- Sn3Si3CGe5 (Cm), Bi substituting for Ge (site 1 of 5), 1 in 15: PBEsol ΔE_sub 1.3 eV
- K2FeRuO6 (R3m): SCAN+rVV10 net magnetic moment μ 0.2 μ_B/atom
- SrHN(110) surface (I4mm), thickness t = 7.9 Å: rev-vdW-DF2 (remark: doubtful: the cell's symmetry or starting geometry may have kept it from a lower structure) theoretical minimum direct band gap 0.470 eV
- WIr2Rh (Amm2), Au substituting for Ir (site 2 of 3), 1 in 16: SG4 near-Fermi-level density of states (DOS, window half-width ≈ 0.4 eV) 0.634 states/eV per atom
- CsNaMg2Sb2 (C2/m): SevenNet-0 (machine-learned potential) atomic volume 34 A^3/atom
- RbHS(100) surface (Cmcm), thickness t = 9.8 Å: PBEsol E_surf 0.2 J m⁻²
- BaSrMgPd (R3m): r2SCAN (remark: doubtful) avg. Fermi velocity v_F 3.434 10⁵ m/s
- Ca2AgGa3Al4 (P-4m2), point defect Ag(Ca)^{0}, 30-site supercell: r2SCAN near-Fermi-level density of states (DOS, window half-width ≈ 0.4 eV) 0.256 states/eV per atom
- Ta2Mn3Si(10-10) surface (P63/mmc), thickness t = 12.5 Å: PBEsol near-Fermi-level density of states (DOS, window half-width ≈ 0.2 eV) 0.985 states/eV per atom, spin polarization near the Fermi level 35.72 %, maximum atom-resolved spin moment 2.979 μB
- ZrIrP (P-62m), (10-10) surface, 5.5 Å film: r2SCAN+SOC (remark: doubtful: it includes the strain energy of another functional's geometry) E_surf 2.1 J m⁻²
- epsilon-Au3In(001) surface, thickness t = 20.5 Å: PBEsol work function 4.6 eV
- GeAs2Te4 (R-3m), point defect Sc(Te) (3-fold site), 1 out of 16: TPSS (remark: doubtful: it includes the strain energy of another functional's geometry) ΔE_sub -1.5 eV
- MgBi2O6 (P42/mnm), point defect Fe(Bi), 1 out of 8: HSE06 theoretical largest eigenvalue gap in the neighborhood of the Fermi level 0.984 eV, theoretical HOMO-LUMO gap 0.984 eV, total spin moment m_s of the cell 3 μB, maximum atom-resolved spin moment 2.826 μB [expt.: undoped MgBi2O6 (P42/mnm): optical gap 1.8 eV (diffuse reflectance)]
- MnS2 (P63mc), sheet, 4 layers thick: r2SCAN+rVV10 maximum atom-resolved spin moment 3.161 μB
- YScAuAg (P4mm), (110) surface, 4.9 Å film: r2SCAN+SOC E_surf 1.1 J m⁻²
- ZrCoBC, (100) film, with a thickness of about 10 Å, orientation given in the ordered crystal's own axes: PBEsol lattice parameter a 3.353 Å, unit cell dimension b 7.363 Å, average nearest-neighbor distance 1.822 Å, distance between the outermost atomic planes 8.529 Å
- CuSiO3 (P21/m): HSE06 (remark: not the ground state; doubtful) theoretical largest eigenvalue gap in the neighborhood of the Fermi level 3.787 eV [expt.: CuSiO3 (dehydrated dioptase, R-3): band gap 3.52 eV (powder, 300 K, UV-VIS reflectance)]
- W3MoS2Te6 (Pmm2), point defect Sb(W) (site 3 of 3), 1 out of 6: r2SCAN+rVV10 lattice parameter a 3.472 Å, unit cell dimension b 14.22 Å, c-axis lattice parameter 6.007 Å, average distance from the dopant site to its 6 nearest neighbors 2.958 Å, relative variation of the volume per atom 3.521 %
- Sc3C (R-3m): HSE06 near-Fermi-level density of states (DOS, window half-width ≈ 0.2 eV) 0.896 states/eV per atom, avg. Fermi velocity v_F 2.146 10⁵ m/s
- SrTeSe (Cc): MACE-MPA-0 (machine-learned potential) (remark: doubtful) E_mix (ref. SrSe2 and SrTe2, both C2/c) 24.49 meV/atom
- Fe6GaGe (Fm-3m): PET-OMat-S (machine-learned potential) Voigt–Reuss–Hill shear modulus 64.02 GPa, polycrystalline Young's modulus (Hill) 166.7 GPa, maximum phonon frequency at Γ (simulation cell) 304.5 cm⁻¹, E_mix (ref. Fe3Ge and Fe3Ga, both Pm-3m) -3.954 meV/atom, ν_VRH 0.302, polycrystalline P-wave velocity 5.250 km/s
- Ga2GeO5 (Pnnm), point defect P(O) (site 2 of 4), 1 out of 20: PBEsol ΔE_sub 5.5 eV
- Ga2NAs (Pm), O substituting for N (site 3 of 3), 1 in 6: SCAN+rVV10 near-Fermi-level density of states (DOS, window half-width ≈ 0.4 eV) 0.136 states/eV per atom
- Ba3PbSn2O9 (P-3m1), point defect V(Ba)^{0} (site 2 of 2), 30-site supercell: r2SCAN mean outward NN displacement Δr around the defect 0.062 Å, largest displacement of a host atom 0.132 Å
- BaSrGe2N4 (I-4): AM05 theoretical E_g 2.5 eV
- BaCa (R-3m), point defect N(i)^{0}, 32-site supercell: PBEsol near-Fermi-level density of states (DOS, window half-width ≈ 0.4 eV) 1.411 states/eV per atom
- HfTiSi (Pnma), (010) surface, 5.5 Å film: r2SCAN average nearest-neighbor distance 2.618 Å, distance between the top and bottom atomic planes of the slab 3.860 Å, shortest interatomic distance 2.580 Å
- CdHgZnSe3 (Cm): HSE06 atomic volume 27 A^3/atom
- Hf3NbAl2 (P-3m1), (10-10) surface, 8.3 Å film: HSE06 work function 3.8 eV
- wolframite-type NiWO4(010) surface, thickness t = 5.6 Å: PBEsol (remark: not the ground state) theoretical E_g 0.7 eV [expt.: NiWO4 (P2/c): optical gap 3.0 eV (from a Tauc plot that assumes an indirect gap, at room temperature, by optical absorption, on a platelet of compacted powder)]
- CsRbMg2Sb2 (P4mm), point defect V(Mg)^{0}, 24 atoms per supercell, pure elements as reference: LDA (remark: doubtful: it includes the strain energy of another functional's geometry) defect formation energy 2.6 eV
- NaMg2AlSe4(100) surface (I-42m), thickness t = 6.3 Å: BLYP+D3 theoretical E_g 1.7 eV